Simulation summary

Q: What does DFT-LDA give for TiAuSi2 (P4/mmm)?
A: The enthalpy of formation is -0.3 eV per atom.

Q: What does r2SCAN meta-GGA give for delta-Pd2Al3 (P-3m1) (+1% biaxial strain in the (11-20) plane)?
A: The lowest zone-centre optic mode frequency (negative when imaginary) is 141.9 1/cm.

Q: What does rev-vdW-DF2 give for orthorhombic Zr2Ni2Sn (Cmmm, No. 65)?
A: The volume is 18 Å³/atom.
Experimentally, Zr2Ni2Sn (P4/mbm) has a volume of 17.05 Å³/atom (diffraction).

Task: estimate the mBEEF result for hexagonal Rb2AgAuS2 (P-6m2, No. 187).
Answer: enthalpy of formation -0.7 eV per atom

Q: What does HSE06 hybrid DFT give for Ti3MoAl4 (C2) (remark: doubtful: it includes the strain energy of another functional's geometry)?
A: The enthalpy of formation is -0.3 eV per atom.

Task: estimate the PET-OMat-S (machine-learned potential) result for monoclinic KNaAg2C4N4 (P2/m, No. 10) (at 8 GPa).
Answer: volume 15 Å³/atom

Q: What does r2SCAN+SOC give for tetragonal LaAu2GeSi (I4mm, No. 107)?
A: The density of states within about 0.2 eV of the Fermi energy is 0.273 states/eV per atom.

Q: What does HSE06 hybrid DFT give for Rh3Zn (Pmmm)?
A: The volume is 14 Å³/atom.

Q: What does HSE06 hybrid DFT give for orthorhombic TaMo5 (Cmmm, No. 65) (+2% equibiaxial strain in (001))?
A: The density of states within about 0.2 eV of the Fermi energy is 0.390 states/eV per atom and the average in-plane stress (tensile positive) is 8.156 GPa.

Q: What does PBEsol+D3 give for cubic NaSrP (F-43m, No. 216)?
A: The volume is 28 Å³/atom.

Q: What does r2SCAN meta-GGA give for orthorhombic Hf3TiC2N2 (Cmmm, No. 65)?
A: The volume is 12 Å³/atom.

Q: What does DFT (PBEsol) give for monoclinic SrPbCdO2Br2 (Cm, No. 8) (constrained to the BaPbCdO2Br2 lattice) (remark: without LO-TO splitting)?
A: The maximum zone-center phonon frequency (no LO-TO splitting) is 496 1/cm.